Computed values

Crystal	Symmetry	System	Theory	Remark	Result	lab value
rhombohedral NiSiO₃ (nickel metasilicate)	R3̄	-	TASK	-	calculated band gap 2.18 eV	-
triclinic HgMn₃Te₄	P1	under uniaxial strain of +1.5% in the [010] direction	r2SCAN+rVV10	-	calculated band gap 1.39 eV	-
trigonal CuAg₂Pt₃	P3̄m1	+2% strain along the [112̄0] axis, no transverse cell relaxation	EAM (force field)	without LO-TO splitting	highest zone-center phonon 229 cm⁻¹	-
rhombohedral ZrSe₂ (zirconium(IV) selenide)	R3̄m	-	rVV10	-	volume 26.7 Å³ per atom	-
h-BN	P63/mmc	+0.75% uniaxial strain along [1-100]	QSGW	-	calculated smallest direct gap 7.374 eV	BN (hexagonal (h-BN), P63/mmc): smallest direct gap 6.4 eV (film, 300 K, photocurrent spectroscopy)
orthorhombic ScNi	Cmcm	-	BEEF-vdW	-	density of states within about 0.2 eV of the Fermi level 0.782 states/eV per atom; mean Fermi velocity 3.278 10⁵ m/s	-
tetragonal IrTi₂	I4/mmm	-	rev-vdW-DF2	-	lowest optical phonon at the zone centre (negative if imaginary) 173.4 cm⁻¹	-
tetragonal Pt₂MoZr₃	P4/mmm	-	DFT-HSE06	-	density of states within about 0.2 eV of the Fermi level 0.631 states/eV per atom	-
NaTaSe2	P-6m2	-	GW (G0W0 from HSE06)	-	calculated band gap 0.94 eV	-
trigonal Zn₂MgO₃	P3m1	-	DFT-HSE06	-	calculated smallest direct gap 2.976 eV	Zn2MgO3 (alloy, P63mc): band gap 3.99 eV (film, optical transmission)
cubic ordered Cs₀.₅Na₀.₅TaO₃	Fm3̄m	-	DFT-r2SCAN	-	electron effective mass 0.42 electron masses	-
rhombohedral V₂NbC₂	R3̄m	-	DFT (LDA)	-	volume 10.6 Å³ per atom	-
orthorhombic Ru₃Nb	Pmm2	-	DFT-HSE06	-	calculated band gap 0.00 eV	Ru3Nb (phase not stated): band gap 0 eV (a metal, no gap)
tetragonal Ru₂LuP₂	I4/mmm	-	DFT-PBEsol	-	bulk modulus 195 GPa	-
orthorhombic HgCaSrF₆	Imm2	-	SevenNet-0 (machine-learned potential)	-	volume 15.3 Å³ per atom	-
Li2TlAlSe2S2	C2	-	DFT-PBEsol	-	volume 22.8 Å³ per atom	-